Calculated properties

orthorhombic perovskite LaCrO3
functional: HSE06
theoretical direct gap E_g^dir: 4.44 eV
theoretical band gap with SOC: 4.39 eV
expt.: optical gap = 3.4 eV (orthorhombic, optical measurement), band gap = 3.21 eV (powder)

AuScS2 in P63/mmc
functional: HSE06
theoretical direct gap E_g^dir: 2.14 eV
theoretical band gap with SOC: 1.82 eV

Zn2SnO4 in P4122
functional: HSE06
theoretical direct gap E_g^dir: 3.26 eV

AuPO4 in C2/c
functional: HSE06
theoretical direct gap E_g^dir: 3.64 eV

Ba3CoO5 in P4/ncc
functional: HSE06
theoretical direct gap E_g^dir: 2.17 eV

HgSnS3 in P21/m
functional: HSE06
theoretical direct gap E_g^dir: 1.21 eV

Be4Te3S in P-4m2
functional: HSE06
theoretical direct gap E_g^dir: 2.46 eV

BaTa2O3(PO4)2 in R-3c
functional: HSE06
theoretical direct gap E_g^dir: 4.97 eV
density: 5.42 g/cm^3
energy relative to competing phases: -7 meV atom⁻¹

delafossite CuAlO2 in R-3m
functional: HSE06
theoretical direct gap E_g^dir: 3.99 eV
density: 5.11 g/cm^3
energy relative to competing phases: -35 meV atom⁻¹
expt.: density = 5.104 g/cm³ (rhombohedral, X-ray)

SrCa3SiN4 in I41/a
functional: HSE06
theoretical direct gap E_g^dir: 2.63 eV
theoretical band gap with SOC: 2.38 eV
density: 3.41 g/cm^3
energy relative to competing phases: 52 meV atom⁻¹

Y2O2(O2) in P-3m1
functional: HSE06
theoretical direct gap E_g^dir: 5.16 eV
theoretical band gap with SOC: 4.80 eV
density: 4.95 g/cm^3
energy relative to competing phases: 135 meV atom⁻¹

Mn3WO6 in R-3
functional: r2SCAN+U
theoretical direct gap E_g^dir: 2.04 eV
theoretical band gap with SOC: 1.78 eV

Na3BS3 in C2/c
functional: HSE06
theoretical direct gap E_g^dir: 3.72 eV

Ag3HgI3 in C2/m
functional: HSE06
theoretical direct gap E_g^dir: 2.42 eV

Cu3In2GaSe6 in C2
functional: HSE06
theoretical direct gap E_g^dir: 0.95 eV

Pb2TeO5 in C2/c
functional: HSE06
theoretical direct gap E_g^dir: 3.76 eV
density: 8.63 g/cm^3
energy relative to competing phases: -25 meV atom⁻¹
expt.: density = 8.806 g/cm³ (ottoite, calculated from X-ray cell)

GaAlSb2 in R3m
functional: HSE06
theoretical direct gap E_g^dir: 0.99 eV

BiAl2Se4 in P4/nnc
functional: HSE06+D3
theoretical direct gap E_g^dir: 3.04 eV
density: 5.44 g/cm^3
energy relative to competing phases: -16 meV atom⁻¹

Ba3Ca3Sb2N2 in P63/mmc
functional: HSE06
theoretical direct gap E_g^dir: 1.40 eV

bixbyite In2O3 in Ia-3
functional: r2SCANh
theoretical direct gap E_g^dir: 2.49 eV
theoretical band gap with SOC: 2.49 eV
density: 7.11 g/cm^3
energy relative to competing phases: -537 meV atom⁻¹
expt.: band gap = 2.95 eV (ceramic, diffuse reflectance), band gap = 2.7 eV (cubic bixbyite, single crystal, photoemission), density = 7.14 g/cm³ (cubic Tl2O3 type)

SrY2Cu2O6 in I4/mmm
functional: r2SCAN+U
theoretical direct gap E_g^dir: 1.72 eV

CuBeGaSe3 in C2221
functional: HSE06
theoretical direct gap E_g^dir: 2.15 eV

Ga2Si2O7 in P21/c
functional: HSE06
theoretical direct gap E_g^dir: 5.84 eV
theoretical band gap with SOC: 5.81 eV
density: 4.21 g/cm^3
energy relative to competing phases: 41 meV atom⁻¹

AlAsO3 in R-3
functional: HSE06
theoretical direct gap E_g^dir: 5.69 eV

CuZn2GaSe4 in I-4
functional: HSE06
theoretical direct gap E_g^dir: 1.64 eV
theoretical band gap with SOC: 1.54 eV
density: 5.31 g/cm^3
energy relative to competing phases: 6 meV atom⁻¹

MgHg3S4 in P-43m
functional: r2SCAN
theoretical direct gap E_g^dir: 0.77 eV

Mg3MoO6 in R-3
functional: HSE06
theoretical direct gap E_g^dir: 3.94 eV

MgSnAsP in Cc
functional: r2SCANh
theoretical direct gap E_g^dir: 1.84 eV
theoretical band gap with SOC: 1.80 eV
density: 3.96 g/cm^3
energy relative to competing phases: 2 meV atom⁻¹

KInBr4 in Pnna
functional: HSE06
theoretical direct gap E_g^dir: 4.20 eV
density: 3.39 g/cm^3
energy relative to competing phases: -34 meV atom⁻¹

inverse perovskite K3AuO
functional: HSE06
theoretical direct gap E_g^dir: 1.53 eV

NaBaTeF in P4/nmm
functional: HSE06
theoretical direct gap E_g^dir: 3.55 eV

Ba3NF3 in Pm-3m
functional: HSE06
theoretical direct gap E_g^dir: 1.62 eV
theoretical band gap with SOC: 1.57 eV